{"formula": "NaLiAu2F8", "sg": "C2/m", "case": "+1.2% biaxial strain in the (001) plane", "xc": "PBE0", "remark": "without LO-TO splitting", "highest Γ-point phonon frequency [1/cm]": 616}
{"formula": "Cu4Sn", "sg": "I4/m, #87", "case": "under biaxial strain of +1.6% in the (001) plane, other dimensions fixed", "xc": "DFT-r2SCAN", "min. optical phonon freq. at Γ (imag. as negative) [1/cm]": 90.46}
{"formula": "ScMoV4", "sg": "F-43m", "xc": "HSE12", "min. optical phonon freq. at Γ (imag. as negative) [1/cm]": -257.4}
{"formula": "Ge3Si2C", "sg": "I-4m2, #119", "case": "-1% isotropic strain within the (001) plane", "xc": "DFT-r2SCAN", "calculated band gap E_g [eV]": 0.00}
{"formula": "Mo2Al", "sg": "P-3m1, #164", "xc": "DFT (LDA)", "min. optical phonon freq. at Γ (imag. as negative) [1/cm]": 189.5}
{"formula": "HgB2C8N8", "sg": "P-3m1, #164", "xc": "optB86b-vdW", "heat of formation [eV per atom]": 0.33}
{"formula": "MgTiIrAl", "sg": "F-43m, #216", "xc": "DFT-PBEsol", "mean atomic volume [Å^3/atom]": 14.8}
{"formula": "HfV3P2", "sg": "I4mm, #107", "case": "-1.5% isotropic strain within the (110) plane", "xc": "MS-B86bl", "mean density of states in a window of roughly ±0.2 eV centred on E_F [states/eV per atom]": 0.689, "strain-induced change in total energy [meV/atom]": 9.734, "⟨σ_∥⟩ (tension positive) [GPa]": -7.443}
{"formula": "Hg4SSeTe2", "sg": "P3m1, #156", "xc": "DFT-PBEsol", "mean atomic volume [Å^3/atom]": 30.7}
{"formula": "NaGaO2", "sg": "R-3m, #166", "xc": "PET-OMat-S (machine-learned potential)", "min. optical phonon freq. at Γ (imag. as negative) [1/cm]": 162.2}
{"formula": "Ru2NiCu", "sg": "R-3m, #166", "xc": "DFT-PBEsol", "K_0 [GPa]": 263}
{"formula": "Ag2ZnPbS4", "sg": "I-4, #82", "case": "-0.5% isotropic strain within the (001) plane", "xc": "DFT-HSE06", "mean atomic volume [Å^3/atom]": 23.9}
{"formula": "Gd3RbNa2S6", "sg": "C2/m, #12", "xc": "SevenNet-l3i5 (machine-learned potential)", "Voigt–Reuss–Hill shear modulus [GPa]": 22.27, "Young's modulus (Voigt–Reuss–Hill average) [GPa]": 56.88, "Poisson's ratio (Hill)": 0.277, "longitudinal sound velocity v_l (polycrystalline) [km s⁻¹]": 4.096, "polycrystalline transverse sound velocity [km s⁻¹]": 2.275, "θ_D^el [K]": 256.0}
{"formula": "SrGa4", "sg": "I4/mmm, #139", "measured": "volume = 21.19 Å³/atom (diffraction)", "xc": "DFT-r2SCAN", "mean atomic volume [Å^3/atom]": 21.0}
{"formula": "Pb3HgS2Te2", "sg": "P3m1, #156", "xc": "DFT-HSE06", "electron band mass [m_e]": 0.18}
{"formula": "AuBe5-type ZrNi5", "xc": "DFT-HSE06", "mean atomic volume [Å^3/atom]": 12.4}
{"formula": "IrPtCu6", "sg": "P4/mmm, #123", "xc": "DFT-r2SCAN", "mean density of states in a window of roughly ±0.2 eV centred on E_F [states/eV per atom]": 0.629}
{"formula": "CrGaS3", "sg": "Cmc2_1, #36", "xc": "optPBE-vdW", "net spin moment [Bohr magnetons per atom]": 0.60}
{"formula": "MgSiN2", "sg": "R-3m, #166", "case": "constrained to the MgCN2 lattice", "xc": "revTPSS", "mean density of states in a window of roughly ±0.2 eV centred on E_F [states/eV per atom]": 0.044}
{"formula": "Ti3W2Ru", "sg": "P4/mmm, #123", "xc": "SevenNet-0 (machine-learned potential)", "Voigt–Reuss–Hill shear modulus [GPa]": 43.24, "Young's modulus (Voigt–Reuss–Hill average) [GPa]": 121.6, "elastic stiffness constant C11 [GPa]": 290.2, "elastic stiffness constant C12 [GPa]": 191.8, "elastic stiffness constant C13 [GPa]": 177.3, "elastic stiffness constant C33 [GPa]": 276.0}
{"formula": "SrSn2Te3", "sg": "P-3m1, #164", "xc": "DFT-PBEsol", "K_0 [GPa]": 42}
{"formula": "ZnHgSeTe", "sg": "P3m1", "case": "+3% biaxial strain in the (001) plane", "xc": "Stillinger-Weber (force field)", "mean atomic volume [Å^3/atom]": 28.7}
{"formula": "RbTaS3", "sg": "Amm2", "xc": "DFT-PBEsol", "mean atomic volume [Å^3/atom]": 23.0}
{"formula": "V3AuCu", "sg": "I4mm, #107", "xc": "PET-OMat-S (machine-learned potential)", "remark": "without LO-TO splitting", "highest Γ-point phonon frequency [1/cm]": 303}
{"formula": "CaYSe2", "sg": "R-3m", "xc": "DFT-HSE06", "mean density of states in a window of roughly ±0.2 eV centred on E_F [states/eV per atom]": 0.320, "⟨v_F⟩ [10⁵ m/s]": 7.164}
{"formula": "LiCaBN2", "sg": "I-4m2, #119", "xc": "PET-OMAD-S (machine-learned potential)", "elastic stiffness constant C44 [GPa]": 5.71, "Poisson's ratio (Hill)": 0.402, "longitudinal sound velocity v_l (polycrystalline) [km s⁻¹]": 6.609, "polycrystalline transverse sound velocity [km s⁻¹]": 2.674, "θ_D^el [K]": 358.4}
{"formula": "BaYAgSe3", "sg": "Cmcm, #63", "xc": "DD-RSH-CAM", "calculated band gap E_g [eV]": 2.56}
{"formula": "Mg2YN", "sg": "R-3m, #166", "xc": "PET-OMat-S (machine-learned potential)", "elastic stiffness constant C44 [GPa]": 17.09, "Poisson's ratio (Hill)": 0.276, "longitudinal sound velocity v_l (polycrystalline) [km s⁻¹]": 5.245, "polycrystalline transverse sound velocity [km s⁻¹]": 2.919, "θ_D^el [K]": 360.1}
{"formula": "RhAl", "sg": "R-3m, #166", "xc": "DFT-HSE06", "calculated band gap E_g [eV]": 0.00}
{"formula": "MgTe", "sg": "F-43m, #216", "xc": "DFT-PBEsol", "average lattice thermal conductivity at room temperature [W/(m K)]": 11.17, "isotopically pure lattice thermal conductivity κ_pure at room temperature, averaged over x, y and z [W/(m K)]": 11.53}
{"formula": "AgCu2PS4", "sg": "Pmn21", "xc": "DFT-r2SCAN", "d_max from Cu to its first coordination shell [Å]": 2.313}
{"formula": "RaCd2Sb2", "sg": "P-3m1", "xc": "HISS+SOC", "calculated direct band gap [eV]": 0.512}